Simulation summary

La3Tl3S3TeSe2 in Cm | r²SCAN0 | V/N: 32 Å³ per atom
Ca₃NbO₄ in #13 | DFT (PBEsol) | min. optical phonon freq. at Γ (imag. as negative): -70.37 cm^-1
SrAuSn in P63/mmc | r2SCAN meta-GGA | V/N: 28 Å³ per atom [experiment: SrAuSn (Pnma): volume 25.91 Å³/atom (diffraction)]
Sn₄Se₅S₃ in #8 | DFT (PBEsol) | V/N: 25 Å³ per atom
Mg₂SSe in #166, -1% biaxial strain in the (0001) plane | DFT (PBEsol) | min. optical phonon freq. at Γ (imag. as negative): 140.2 cm^-1 | average lattice thermal conductivity at 300 K: 6.442 W/(m·K) | lattice thermal conductivity perpendicular to the c axis at 300 K: 6.350 W/(m·K) | lattice thermal conductivity in the c direction at 300 K: 6.626 W/(m·K) | directionally averaged lattice thermal conductivity at 300 K without isotope scattering: 6.657 W/(m·K)
Y4AsP2Se in P2/m, +1.5% biaxial strain in the (001) plane, other dimensions held | r2SCAN meta-GGA | average nearest-neighbor distance: 2.862 Å | d_min(Se–first shell): 2.958 Å | longest center-to-vertex distance in the Se coordination polyhedron: 2.968 Å
CaAl₂C₂ in #164 | DFT (PBEsol) (remark: without LO-TO splitting) | highest phonon wavenumber at q = 0 (without LO–TO splitting): 593 cm^-1
BaSrAs2 in P-6m2 | DFT (PBEsol) | V/N: 33 Å³ per atom
In2GaAs3 in P3m1 | r2SCAN meta-GGA | ΔH_f: -0.4 eV per atom
Al3BP3As in Pmm2 | DFT (PBEsol) | arithmetic mean of the Voigt and Reuss shear moduli: 53.68 GPa | Young's modulus (Voigt–Reuss–Hill average): 135.0 GPa | ν_VRH: 0.258 | hardness (Vickers, empirical estimate): 8.106 GPa | longitudinal sound velocity v_l (polycrystalline): 7.511 km/s
wurtzite CdO in P63mc, +1.5% biaxial strain in the (10-10) plane | HISS | calculated minimum direct band gap: 1.847 eV | strain energy E_s: 2.331 meV atom⁻¹ | ⟨σ_∥⟩ (tension positive): 1.565 GPa [experiment: unstrained CdO (Fm-3m): smallest direct gap 2.28 eV]
CaAg₂TiS₄ in #82 | r2SCAN meta-GGA | V/N: 25 Å³ per atom
YNi₂In in #166 | DFT (PBEsol) | ΔH_f: -0.4 eV per atom
LiYS₂ in #164 | SCAN | calculated minimum direct band gap: 2.966 eV
BaSr₇Sn₁₆ in #6 | PET-OMat-S (machine-learned potential) | ΔH_f: -0.5 eV per atom
stannite Ag₂CoSnS₄, -1.6% biaxial strain in the (100) plane | HSE06 hybrid DFT | net spin moment: 0.0 μB/atom
TaIrRhAl in #160 | DFT (PBEsol) | ΔH_f: -0.7 eV per atom
HgPb₃Se₃Te in #160 | GFN1-xTB (tight binding) | min. optical phonon freq. at Γ (imag. as negative): 44.87 cm^-1
Cd4STe3 in I-42m | HSE06 hybrid DFT | calculated energy band gap: 1.5 eV
BaAl2H2 in P-3m1, on the lattice of BaGa2H2 | mBEEF | average DOS within approximately ±0.2 eV of the Fermi level: 0.063 states/eV per atom
CdCuOS in #129 | DFT (PBEsol) (remark: without LO-TO splitting) | highest phonon wavenumber at q = 0 (without LO–TO splitting): 577 cm^-1
romarchite (tin monoxide), -3% uniaxial strain along [110], other dimensions held | HSE06+D3(BJ) | min. optical phonon freq. at Γ (imag. as negative): 121.4 cm^-1
MgZnTiSnO₆ in #146 | r2SCAN meta-GGA | ΔH_f: -2.5 eV per atom
CsBaSrO₆I in #146 | DFT-LDA (remark: doubtful: it includes the strain energy of another functional's geometry) | ΔH_f: -2.1 eV per atom
Sr₂CaCu in #99, on the lattice of Sr2CaAu | HSE06 hybrid DFT (remark: doubtful) | average DOS within approximately ±0.2 eV of the Fermi level: 0.857 states/eV per atom | mean Fermi speed: 3.013 10⁵ m/s
Eu₃Bi₂ in #164 | DFT (PBEsol) (remark: without LO-TO splitting) | highest phonon wavenumber at q = 0 (without LO–TO splitting): 105 cm^-1
Li₃Cl₂At in #44 | PBEsol+SOC | calculated minimum direct band gap: 2.748 eV
Ca₃MgO₄ in #65, +0.8% uniaxial strain along [001] | r²SCAN+D3(BJ) | calculated energy band gap: 4.5 eV
Na₂Ag₂Cl₃Br in #123 | r²SCAN-L | m_e*: 0.32 m_e
Sc₂TiAlC in #123 | MS1 | V/N: 17 Å³ per atom
Mo₃WO₁₂ in #1 | HSE06 hybrid DFT | V/N: 14 Å³ per atom
SnHfSi₂O₈ in #35 | HSE06 hybrid DFT | calculated energy band gap: 4.7 eV